DFT results

| compound | space group | system | expt. | functional | remark | result |
|---|---|---|---|---|---|---|
| GeS<sub>2</sub> | P4<sub>2</sub>/nmc, tetragonal | - | GeS2 (I-42d): volume 22.88 Å³/atom (diffraction) | DFT (LDA) | - | atomic volume 20.7 Å3/atom |
| CoO<sub>2</sub>Se<sub>2</sub>Sr<sub>2</sub>Zn | P3m1, trigonal | -1% strain applied along the [11-20] axis | - | DFT (r2SCAN) | not the ground state; without LO-TO splitting | highest optical phonon frequency at Γ 631 cm^-1 |
| S<sub>2</sub>Se<sub>4</sub>Ti<sub>3</sub> | P-3m1, trigonal | - | - | r2SCAN+D3(BJ) | - | DOS within ~0.2 eV of E<sub>F</sub> 0.201 states/eV per atom |
| IrNiSi<sub>4</sub> | R-3m, rhombohedral | - | - | WC | - | DOS within ~0.2 eV of E<sub>F</sub> 0.224 states/eV per atom |
| CdZn3O4 | R-3m | - | CdZn3O4 (alloy, P63mc): band gap 2.46 eV (film, near-band-edge luminescence) | DFT (r2SCAN) | - | theoretical lowest direct bandgap 0.889 eV |
| IrRbSe<sub>2</sub> | R-3m, rhombohedral | - | - | PET-OMat-S+D3(BJ) (machine-learned potential) | - | isotropic shear modulus μ (Hill approximation) 34.21 GPa; Young's modulus (Voigt–Reuss–Hill average) 86.08 GPa; C<sub>11</sub> 138.6 GPa; C<sub>12</sub> 34.91 GPa; C<sub>13</sub> 36.38 GPa; C<sub>33</sub> 69.11 GPa |
| LiNaO<sub>4</sub>Te | I-4, tetragonal | +0.8% strain applied along the [110] axis | - | PET-OMAD-S (machine-learned potential) | without LO-TO splitting | highest optical phonon frequency at Γ 775 cm^-1 |
| rock-salt PbSe | Fm-3m | +4.5% shear strain between [110] and [001] | - | r2SCAN+rVV10 | - | elastic strain energy 3.277 meV per atom; τ<sub>shear</sub> 0.806 GPa |
| Nb2VRh | P4/mmm | - | - | DFT (r2SCAN) | - | DOS within ~0.2 eV of E<sub>F</sub> 0.841 states/eV per atom; mean carrier speed at the Fermi energy 3.075 10⁵ m/s |
| Ti3AlC | Pm-3m | - | - | DFT (r2SCAN) | - | atomic volume 14.5 Å3/atom |
| NbNi2 | P6/mmm | - | - | MACE-MPA-0 (machine-learned potential) | - | isotropic shear modulus μ (Hill approximation) 67.01 GPa; Young's modulus (Voigt–Reuss–Hill average) 181.8 GPa; C<sub>11</sub> 311.8 GPa; C<sub>12</sub> 171.8 GPa; C<sub>13</sub> 136.8 GPa; C<sub>33</sub> 394.7 GPa |
| mazorite (Ba<sub>3</sub>O<sub>8</sub>P<sub>2</sub>) | - | - | formation enthalpy -4174 kJ/mol (298.15 K) | DFT (PBEsol) | - | enthalpy of formation -2.98 eV atom⁻¹ |